Simulation summary

beta-Sn, (110) face, 4.1 Å thick by LDA (remark: doubtful: the k-mesh, or the interpolation on it, may be too coarse) → density of states N(E) averaged over approximately E_F ± 0.2 eV 0.650 states/eV per atom
Sn₃SSe₅ [P31m] by r²SCAN+D3(BJ) → formation energy per atom -0.46 eV atom⁻¹
zinc-blende BP [F-43m], Hg substituting for B, 1 in 27 by r2SCAN → ΔE_sub 6.00 eV
ZrTa₂Si₆ [C222], Va_Si⁰ (10-fold site), relative to the pure elements, supercell of 36 atoms by PBE → formation enthalpy 2.62 eV
K₃RbTa₄O₁₂ [C2] by PBEsol (remark: doubtful) → direction-averaged hole mass m_h (harmonic mean) 5.573 m₀
L10 FePd [P4/mmm], (110) surface, 3.8 Å film by MACE-MPA-0 (machine-learned potential) → surface energy σ 1.63 J/m2
MgZn₅S₃Te₃ [Pm], Ga_Zn (site 2 of 5), on 1 of 10 sublattice sites by LDA → computed largest energy gap near the Fermi level 0.670 eV, computed energy of the lowest unoccupied state relative to the highest occupied state 0.000 eV
low cristobalite (SiO₂), Oᵢ⁰, 24 atoms/cell by PBEsol → displacement d_max of the most displaced host atom 0.853 angstrom
cubic KTaO₃ by PET-MAD-S 1.6 (machine-learned potential) → volume 12.7 Å³/atom; vs lab value: volume = 12.69 Å³/atom (298 K, diffraction)
PdSn [Pnma], (100) surface, 12.3 Å film by PBEsol (remark: doubtful) → density of states N(E) averaged over approximately E_F ± 0.2 eV 0.381 states/eV per atom
TaMoS₂Te₂ [P6̄m2], Br_Te, on 1 of 8 sublattice sites by PBE+D3(BJ) → density of states N(E) averaged over approximately E_F ± 0.4 eV 0.435 states/eV per atom
NbV2MoO6 [R3] by PBE+D2 (remark: doubtful: it includes the strain energy of another functional's geometry) → E_mix (ref. V₃MoO₆ and Nb₃MoO₆, both R3) 3.750 meV atom⁻¹
Mo₃CrCN₃ [P3m1], O_C, on 1 of 4 sublattice sites by r2SCAN → ΔE_sub -1.67 eV
K4ZnAs2 [R-3m], (11-20) surface, 5.7 Å film by PBE0@PBE → computed electronic band gap 1.73 eV
marcasite-type RuSb₂ [Pnnm], (010) face, 6.7 Å thick by LAK → work function φ 4.76 eV
Li₂AgGe [R3̄m], (0001) face, 14.4 Å thick by rev-vdW-DF2 → work function φ 3.05 eV
Ge2P2Te [P-3m1], sheet, 1 layer by PET-OMat-S (machine-learned potential) (remark: doubtful: it includes the strain energy of another functional's geometry) → formation energy per atom 0.13 eV atom⁻¹
Y₂PBrCl₂ [Pmmm] by PBEsol (remark: doubtful) → density of states N(E) averaged over approximately E_F ± 0.4 eV 0.232 states/eV per atom
C15 ZrV2 [Fd-3m], Hf substituting for Zr, 1 in 8 by r2SCAN → density of states N(E) averaged over approximately E_F ± 0.4 eV 1.901 states/eV per atom
tetragonal perovskite BaPbO₃ by SevenNet-l3i5+D3(BJ) (machine-learned potential) → volume 16.1 Å³/atom; vs lab value: BaPbO3 (C2/m): volume = 15.47 Å³/atom (diffraction)
Cs₂Rb₂Au₇Sn₂ [R3m] by PET-OMat-S (machine-learned potential) → polycrystalline transverse sound velocity 1.138 km/s, Debye temperature from elastic wave velocities 119.5 K
zinc-blende ZnSe [F-43m], (110) surface, 4.0 Å film by CHGNet 0.3.0+D3(BJ) (machine-learned potential) → surface energy σ 0.44 J/m2; vs lab value: surface energy = 0.6 J/m² ((110) face, fracture energy, fracture experiments)
HfZrN₂ [P6̄m2], Va_N⁰, relative to the pure elements, supercell of 36 atoms by PBEsol → formation enthalpy 3.65 eV
CsRbFCl [P4mm], Va_F⁰, relative to the pure elements, supercell of 32 atoms by SevenNet-0 (machine-learned potential) → formation enthalpy 3.26 eV